{"formula": "B2 MgAg", "sg": "Pm-3m", "observed": "volume = 17.64 Å³/atom (diffraction)", "xc": "optB88-vdW", "volume [Å³ per atom]": 18.2}
{"formula": "Cu3Sn", "sg": "P63/mmc", "observed": "Cu3Sn (Cmcm): volume = 14.29 Å³/atom (293 K, diffraction)", "xc": "DFT-r2SCAN", "volume [Å³ per atom]": 14.0}
{"formula": "VNbCO", "sg": "P3m1", "xc": "AM05", "volume [Å³ per atom]": 9.8}
{"formula": "half-Heusler TiNiSi", "case": "-1.2% uniaxial strain parallel to [001]", "observed": "unstrained TiNiSi (Pnma): volume = 13.19 Å³/atom (diffraction)", "xc": "DFT (LDA)", "volume [Å³ per atom]": 13.6}
{"formula": "AlB2P3", "sg": "Imm2", "xc": "DFT-PBE", "volume [Å³ per atom]": 14.4}
{"formula": "scheelite-type HfSiO4", "observed": "HfSiO4 (I41/amd): volume = 10.73 Å³/atom (diffraction)", "xc": "PET-OMAD-S (machine-learned potential)", "volume [Å³ per atom]": 9.6}
{"formula": "YScAl2N4", "sg": "P4mm", "xc": "DFT (LDA)", "volume [Å³ per atom]": 10.7}
{"formula": "CaBe2Sb2", "sg": "P-3m1", "xc": "PET-MAD-S 1.6 (machine-learned potential)", "volume [Å³ per atom]": 22.1}
{"formula": "ordered AlP0.5As0.5", "sg": "P-4m2", "xc": "PET-MAD-S 1.6 (machine-learned potential)", "volume [Å³ per atom]": 21.7}
{"formula": "Ir3Rh", "sg": "P-6m2", "xc": "PET-OMat-S (machine-learned potential)", "volume [Å³ per atom]": 14.4}
{"formula": "α-Sn", "sg": "Fd-3m", "observed": "volume = 34.19 Å³/atom (diffraction)", "xc": "PET-OMAD-S (machine-learned potential)", "volume [Å³ per atom]": 34.8}
{"formula": "antifluorite Rb2Te", "sg": "Fm-3m", "xc": "PET-OMAD-S (machine-learned potential)", "volume [Å³ per atom]": 49.9}
{"formula": "Nb2HfC", "sg": "P63/mmc", "xc": "DFT-PBEsol", "volume [Å³ per atom]": 15.8}
{"formula": "NbW", "sg": "P4/mmm", "case": "superlattice with a 3 + 3 repeat", "xc": "DFT-PBEsol", "volume [Å³ per atom]": 16.5}
{"formula": "cubic HgF2", "observed": "volume = 14.17 Å³/atom (diffraction)", "xc": "PBE+D3(BJ)", "volume [Å³ per atom]": 14.7}
{"formula": "TiSiC2", "sg": "P3m1", "xc": "DFT-PBEsol", "volume [Å³ per atom]": 11.5}